{"formula": "Li", "sg": "Fm-3m", "xc": "GGA-PBEsol", "volume [Å³ per atom]": 20.2, "lab value": "volume 21.35 Å³/atom (diffraction)"}
{"formula": "orthorhombic Hf3ZrO8", "sg": "Amm2", "case": "[010] axis strained uniaxially by -1.6%", "xc": "PET-OMAD-S (machine-learned potential)", "volume [Å³ per atom]": 10.9}